TiP (space group Fm-3m) by HSE → average DOS within approximately ±0.2 eV of the Fermi level 0.465 states/eV per atom, avg. Fermi velocity vF 7.391 10⁵ m/s
C14H8Se2 (space group P2_1/c), at 1.5 GPa by r²SCAN+D3(BJ) → volume 10.4 Å^3/atom; vs experiment: C14H8Se2 (P21/c) at ambient pressure: volume = 12.07 Å³/atom (298 K, diffraction)
Mg5CrNi2O8 (space group P4/mmm) by r²SCAN+rVV10 → magnetic moment 0.45 μB per atom
W5Te8 (space group C2/m) by MACE-MPA-0 (machine-learned potential) (remark: without LO-TO splitting) → maximum zone-center phonon frequency (no LO-TO splitting) 180 cm^-1
Hf3VC3N (space group R3m) by r²SCAN+D3(BJ) → volume 11.3 Å^3/atom
ordered Mg0.25Zn0.75Co (space group P4/mmm) by rVV10 → volume 12.8 Å^3/atom
KAlTe2 (space group C2/c) by HSE → ΔHf -0.92 eV/atom
LaCoC2 (space group P4_1), on the lattice of LaRuC2 by r²SCAN → mean distance to the closest neighbouring atom 1.908 angstrom, Co-site bond length averaged over the 4 nearest neighbours 2.082 angstrom
Ge2BiSbTe6 (space group Cm) by GGA-PBEsol → ΔHf -0.09 eV/atom
Zn2Cd3Hg3Se2Te6 (space group P1) by r²SCAN → volume 32.1 Å^3/atom
Ta2WFe (space group P4/mmm), spins alternating (100) planes by r²SCAN → average DOS within approximately ±0.4 eV of the Fermi level 0.740 states/eV per atom, largest local magnetic moment (spin contribution) 1.345 Bohr magnetons
Cu3ClI2 (space group Imm2) by r²SCAN → electron effective mass m* 0.21 mₑ
K2PdSe2 (space group Immm) by HSE → calculated energy gap 1.67 eV
C4H6O2Te2 (space group P-1) by PET-OMAD-S+D3(BJ) (machine-learned potential) (remark: without LO-TO splitting) → maximum zone-center phonon frequency (no LO-TO splitting) 3062 cm^-1
Sc4MoIr3 (space group I4/mmm) by rev-vdW-DF2 → ΔHf -0.68 eV/atom
SiO2 (space group Cc) by MACE-MPA-0 (machine-learned potential) → volume 15.8 Å^3/atom; vs experiment: volume = 14.65 Å³/atom (diffraction)